According to DFT-PBEsol, tetragonal BaCo2As2 (space group I4/mmm, no. 139) (+4.5% isotropic strain within the (001) plane) has an electronic DOS in a window of about ±0.2 eV centered on the Fermi energy of 0.688 states/eV per atom, a degree of spin polarisation around E_F of 24.45 %, a largest atomic spin magnetic moment of 0.535 μB, a total energy per atom referenced to zero strain of 9.747 meV atom⁻¹ and a mean in-plane stress σ_∥ (positive = tensile) of 2.487 GPa.

At the PW91 level, orthorhombic HfZrO4 (space group Cmmm, no. 65) (remark: doubtful) shows a m_e* of 0.89 m₀.

According to DFT-PBE, tetragonal Li2NiH4 (space group I4/mmm, no. 139) has a formation energy of -0.27 eV per atom.

According to PET-OMat-S (machine-learned potential), monoclinic Si6GeSn5 (space group Cm, no. 8) has a formation energy of 0.20 eV per atom.

At the DFT-r2SCAN level, monoclinic Hf3Zr3N4O6 (space group Cm, no. 8) (+2% [010] uniaxial strain) shows a m_e* of 1.00 m₀.

At the WC level, In3AlN4 (space group P3m1) shows a theoretical band-gap energy of 0.26 eV.

According to DFT-PBE, tetragonal Mn2HgTe3 (space group I-4m2, no. 119) (spin-restricted) (remark: doubtful: it includes the strain energy of another functional's geometry) has a ΔE vs. FM start of 1483 meV per Mn atom.

According to optB88-vdW, MgB2Cl8 (space group P-3m1) has a m_e* of 0.75 m₀.

According to DFT-PBEsol, hexagonal Li6CoSn2 (space group P-62m, no. 189) (cell parameters taken from Li6CoBi2) has a net magnetic moment μ of 0.12 μ_B/atom.

At the DFT-PBE level, monoclinic ScInGa2O6 (space group Cm, no. 8) ((001)-plane biaxial strain: +2%, cell clamped out of plane) shows a mean distance to the closest neighbouring atom of 1.971 Å, a shortest O–X distance (X in the first shell) of 1.922 Å and a maximum first-shell O–neighbour separation r_max of 2.288 Å.

At the DFT-r2SCAN level, hexagonal InBC (space group P-6m2, no. 187) shows a Fermi-surface average of v_F of 7.294 10⁵ m/s.

At the DFT-PBE level, rhombohedral MgHgS2 (space group R3m, no. 160) (-2.4% [11-20] uniaxial strain) shows a theoretical band-gap energy of 0.87 eV.

At the SevenNet-0 (machine-learned potential) level, orthorhombic VTaGe4 (space group Pmc21, no. 26) shows a cell volume per atom of 16.3 Å³ per atom.

According to DFT-PBE, trigonal MgCdSSe (space group P3m1, no. 156) (-1.2% isotropic strain within the (10-10) plane) has a lowest Γ-point phonon frequency excluding acoustic modes (imaginary reported as negative) of 57.21 cm⁻¹, a direction-averaged optical dielectric constant of 5.432 and a zero-frequency electronic refractive index (directional average) of 2.331.

At the PBE0+D3(BJ)-ATM level, tetragonal Ba3SnTi2O9 (space group P4/mmm, no. 123) ((100)-plane biaxial strain: +1%, cell clamped out of plane) shows a theoretical band-gap energy of 3.88 eV.

At the rev-vdW-DF2 level, B2NP (space group P3m1) shows an electronic DOS in a window of about ±0.2 eV centered on the Fermi energy of 0.348 states/eV per atom.

According to DFT-PBEsol, tetragonal Tl5Te3 (space group I4/mcm, no. 140) (-2% isotropic strain within the (100) plane) has a cell volume per atom of 29.9 Å³ per atom. In experiments on unstrained Tl5Te3 (I4/mcm), the volume is 31.37 Å³/atom (diffraction).

According to DFT-r2SCAN, cubic CeO (space group Fm-3m, no. 225) (-1.5% isotropic strain within the (111) plane) has a lowest Γ-point phonon frequency excluding acoustic modes (imaginary reported as negative) of 366.4 cm⁻¹.

According to PET-OMAD-S (machine-learned potential), trigonal Mg2Hg3Zn3S8 (space group P3m1, no. 156) has a Hill shear modulus of 19.12 GPa, a Young's modulus (Voigt–Reuss–Hill average) of 52.01 GPa, an elastic stiffness c11 of 84.83 GPa, an elastic stiffness c12 of 48.81 GPa, an elastic stiffness c13 of 45.88 GPa and an elastic stiffness c33 of 109.8 GPa.

According to DFT (LDA), InScAl2Se6 (space group Cm) has a m_e* of 0.56 m₀.

At the DFT-PBEsol level, monoclinic Sn4S5SeTe2 (space group Cm, no. 8) ((010)-plane biaxial strain: +4.5%, cell clamped out of plane) shows a mean distance to the closest neighbouring atom of 2.658 Å, a shortest Se–X distance (X in the first shell) of 2.698 Å and a maximum first-shell Se–neighbour separation r_max of 2.737 Å.

According to DFT-r2SCAN, orthorhombic Mn3FeGe2O8 (space group Imma, no. 74) has a largest atomic spin magnetic moment of 4.540 μB.

At the DFT-PBEsol level, rhombohedral MgZnO2 (space group R-3m, no. 166) (+1% isotropic strain within the (0001) plane) shows a total energy per atom referenced to zero strain of 1.968 meV atom⁻¹ and a mean in-plane stress σ_∥ (positive = tensile) of 3.473 GPa.

According to DFT-PBEsol, MgNbO3 (space group Pm-3m) has an electronic DOS in a window of about ±0.2 eV centered on the Fermi energy of 0.273 states/eV per atom.

At the r2SCAN+D3(BJ) level, gamma-Si3N4 (space group Fd-3m) (+1.5% biaxial strain in the (001) plane) shows a cell volume per atom of 8.3 Å³ per atom. Experimentally, unstrained Si3N4 (P63/m) has a volume of 10.42 Å³/atom (diffraction).

At the GW (G0W0 from PBE) level, trigonal GaAl3N4 (space group P3m1, no. 156) (+0.8% [0001] uniaxial strain) shows a theoretical band-gap energy of 4.74 eV. Experimentally, Al0.75Ga0.25N (alloy, wurtzite, P63mc) has a band gap of 5.25 eV (film, 300 K, deep-UV photoluminescence).

At the DFT-PBEsol level, trigonal In2PN (space group P3m1, no. 156) (at 3 gigapascals) shows a cell volume per atom of 19.5 Å³ per atom.

At the PET-MAD-S 1.6 (machine-learned potential) level, cubic Ag2KInF6 (space group Fm-3m, no. 225) shows a cell volume per atom of 17.6 Å³ per atom.

According to PET-OMAD-S (machine-learned potential), rhombohedral Ti4MoN5 (space group R-3m, no. 166) has an elastic stiffness c44 of 180.2 GPa, a Hill-averaged Poisson ratio of 0.292, an aggregate compressional wave velocity V_P of 8.584 km s⁻¹, a polycrystalline transverse sound velocity of 4.652 km s⁻¹ and a Debye temperature derived from elastic moduli of 732.6 K.

According to DFT-PBE, tetragonal ZrSiS (space group P4/nmm, no. 129) has a lowest Γ-point phonon frequency excluding acoustic modes (imaginary reported as negative) of 127.9 cm⁻¹.

According to HSE06@PBE, rhombohedral Mg2SbI (space group R3m, no. 160) has a theoretical band-gap energy of 0.99 eV.

According to EAM (force field), tetragonal CoNiCu (space group I4mm, no. 107) (+1% isotropic strain within the (100) plane) has a cell volume per atom of 11.4 Å³ per atom.